First-principles data

CsLuTe$_{2}$ in P6$_{3}$/mmc, hexagonal, (11$\bar{2}$0) facet, 8.8 Å thick film by r²SCAN → electron affinity 2.27 eV
B$_{2}$CSc in Pmma, orthorhombic, P on the C site, on 1 of 8 sublattice sites by HSE → density of states within about 0.4 eV of the Fermi level 0.179 states/eV per atom
Cl$_{2}$Co$_{2}$O$_{4}$Sr$_{3}$ in I4/mmm, tetragonal, (101) facet, 3.8 Å thick film by GGA-PBEsol → work function 4.59 eV
Cd$_{3}$Se$_{2}$Te in Cc, monoclinic by HSE → computed band gap 1.43 eV
trirutile-type Bi$_{2}$MgO$_{6}$, (001) facet, 14.7 Å thick film by HISS+SOC → computed band gap 2.55 eV; vs lab value: bulk Bi2MgO6 (trirutile, P42/mnm): band gap = 1.66 eV (powder, UV-Vis diffuse reflectance)
GeHfTa in P4/nmm, tetragonal by optB86b-vdW → density of states within about 0.2 eV of the Fermi level 0.396 states/eV per atom
TiCrMnAl in F-43m, (110) surface, 4.2 Å film by PBEsol+DMFT → largest lasting moment of a d shell in the paramagnet 3.404 μB, largest instantaneous moment of a d shell 3.691 μB
Bi$_{2}$IrO$_{6}$ in Pc, monoclinic by GGA-PBEsol → formation energy -1.03 eV per atom
Ca4CuGa in I422, neutral O interstitial, 24-atom cell by GGA-PBEsol → density of states within about 0.4 eV of the Fermi level 0.812 states/eV per atom
Mo$_{2}$TaW in P4/mmm, tetragonal by GGA-PBEsol → lowest optical phonon at the zone centre (negative if imaginary) 115.5 cm⁻¹
NaNb$_{3}$O$_{8}$ in Pmmn, orthorhombic by HISS → computed widest gap near the Fermi level 4.935 eV, computed gap between filled and empty levels 4.935 eV
ordered Hf$_{0.5}$Zr$_{1.5}$V$_{2}$C$_{3}$N in Pm, monoclinic by PET-OMAD-S (machine-learned potential) → transverse speed of sound in a polycrystal 4.788 km/s, elastic Debye temperature 723.3 K